* Si3GeC4 (Cm), Cm order with 38% unlike pairs: DFT-LDA (remark: doubtful: it includes the strain energy of another functional's geometry) energy per atom referenced to the Cm-ordered phase with 42% unlike pairs -2.331 meV per atom
* Sc3Ga2Al2N7 (R3m), +1.2% uniaxial strain along [11-20]: DFT (r2SCAN) (remark: doubtful: the result may have an error that comes from the set-up or the analysis) electron band mass 0.45 mₑ
* hexagonal titanium diboride: rVV10 calculated band gap 0.00 eV [measured: band gap 0 eV (a metal, no gap)]
* Sn3SSe2Te3 (P3m1): r2SCAN+rVV10 formation energy per atom -0.26 eV atom⁻¹
* NiAgB2F8 (P-3m1), on the lattice of PdAgB2F8: optB88-vdW net magnetic moment μ 0.11 μB per atom
* Ga2In4P5As (P3m1, No. 156), +1.5% uniaxial strain parallel to [1-100]: hybrid DFT (HSE06) average strain perpendicular to the loading direction -0.387 %
* PtCoTi2Si2 (R3m, No. 160), fixed Ti2CoNiSi2 cell: DFT (PBEsol) DOS near E_F (about ±0.2 eV) 0.554 states/eV per atom
* SnCdAg2TeS2Se (Cm, No. 8), +2.4% uniaxial strain parallel to [010]: SCAN0 calculated minimum direct band gap 1.576 eV
* Ga3Au4La (P4/mmm, No. 123): DFT-LDA DOS near E_F (about ±0.2 eV) 0.488 states/eV per atom
* thallium(I) hexafluoroantimonate (TlSbF6) (R-3, No. 148): DFT-LDA frequency of the lowest Γ-point optical mode (negative values denote imaginary frequencies) 61.17 1/cm
* Zn2PbO3 (Immm, No. 71): r2SCAN+D3(BJ) harmonic mean of the directional hole effective masses 0.878 mₑ
* lithium aluminum diselenide (LiAlSe2) (Fdd2, No. 43): DFT (PBEsol) V/N 22.9 Å^3/atom
* Re2Nb2STe7 (P3m1, No. 156): r2SCAN+rVV10 DOS near E_F (about ±0.4 eV) 0.477 states/eV per atom, maximum local spin moment 0.796 μB
* 1T-silicon ditelluride, +1.5% uniaxial strain parallel to [11-20]: BEEF-vdW V/N 29.5 Å^3/atom
* Y2Mn3FeSi4 (P-4m2), +4.5% shear strain between [001] and [110]: DFT (PBEsol) average nearest-neighbor distance ⟨d_NN⟩ 2.431 Å, shortest bond length from Si to its first coordination sphere 2.288 Å, maximum distance from Si to its first-shell neighbors 2.473 Å
* tetragonal strontium titanium oxide (I4/mcm, No. 140), (110) in-plane biaxial strain of +1.5%: HSE06+BSE refractive index at λ = 589 nm from the Bethe–Salpeter equation 2.503 [measured: unstrained SrTiO3 (cubic perovskite, Pm-3m): refractive index 2.38 (single crystal, n0)]
* Ru3YSi2 (P6/mmm, No. 191), (10-10) in-plane biaxial strain of -2%: DFT (r2SCAN) unit cell dimension c 3.526 Å, mass per unit volume 7.929 g/cm3, average nearest-neighbor distance ⟨d_NN⟩ 2.510 Å, shortest bond length from Si to its first coordination sphere 2.376 Å, maximum distance from Si to its first-shell neighbors 2.393 Å, lattice strain Δd/d_0 of the (10-10) planes 2.038 %
* Sn2ZnBeAs4 (I-42m, No. 121): MACE-MPA-0 (machine-learned potential) formation energy per atom -0.18 eV atom⁻¹
* Pb2Cs2STe2 (C2/m, No. 12): DFT (r2SCAN) harmonic mean of the directional hole effective masses 1.186 mₑ
* cubic Hf3N4 (I-43d), +2.4% uniaxial strain along [111]: hybrid DFT (HSE06) calculated minimum direct band gap 1.962 eV, harmonic mean of the directional hole effective masses 0.528 mₑ, applied uniaxial stress (σ > 0 for tension) 6.241 GPa [measured: unstrained Hf3N4 (I-43d): band gap 1.8 eV (at an unstated temperature, by x-ray absorption and emission)]
* HgKBr3 (Pm-3m, No. 221): DFT (PBEsol) V/N 33.3 Å^3/atom
* VRu2HfN4 (P3m1): DFT (r2SCAN) mass per unit volume 9.865 g/cm3, average nearest-neighbor distance ⟨d_NN⟩ 2.058 Å, lattice parameter a 2.894 Å, unit cell dimension c 11.31 Å, Hf-site bond length averaged over the 6 nearest neighbours 2.271 Å
* ZnAg2SiSeTe3 (Cm, No. 8): DFT (r2SCAN) formation energy per atom -0.25 eV atom⁻¹
* Mg2Zn3SSe4 (R3m), +1.5% biaxial strain in the (10-10) plane: DFT (r2SCAN) unit cell dimension c 50.52 Å, mass per unit volume 4.140 g/cm3, average nearest-neighbor distance ⟨d_NN⟩ 2.458 Å, shortest bond length from Zn to its first coordination sphere 2.350 Å, maximum distance from Zn to its first-shell neighbors 2.487 Å, lattice strain Δd/d_0 of the (10-10) planes -1.261 %
* RhIrSrO6 (P-31m, No. 162): DFT-LDA DOS near E_F (about ±0.4 eV) 0.771 states/eV per atom, spin polarization P close to the Fermi level 2.77 %, maximum local spin moment 0.356 μB
* Ti10Mn8FeMo (I4/mmm): DFT (PBEsol) Voigt–Reuss–Hill shear modulus 63.16 GPa, Young's modulus (Voigt–Reuss–Hill average) 171.2 GPa, c11 277.1 GPa, c12 187.7 GPa, c13 128.9 GPa, c33 333.1 GPa
* Pt6CoFe5 (Immm, No. 71): EAM (force field) Voigt–Reuss–Hill shear modulus 58.69 GPa, Young's modulus (Voigt–Reuss–Hill average) 161.5 GPa, Poisson's ratio (Hill) 0.376, isotropic aggregate V_P 4.260 km/s, isotropic aggregate V_S 1.900 km/s, Debye temperature from elastic constants 272.6 K
* layered perovskite SRO214: DFT-LDA formation energy per atom -2.71 eV atom⁻¹
* Pd2PtNi3 (R-3m): DFT (r2SCAN) calculated band gap 0.00 eV
* PbZrSr2O6 (P2_1/c, No. 14): SevenNet-0 (machine-learned potential) V/N 14.8 Å^3/atom
* InAuGeSe2S2 (C2, No. 5), +1.6% uniaxial strain parallel to [100]: PBEsol0 calculated minimum direct band gap 2.318 eV
* Cu2Ag2EuBaGe4 (C222, No. 21): HISS calculated band gap 0.00 eV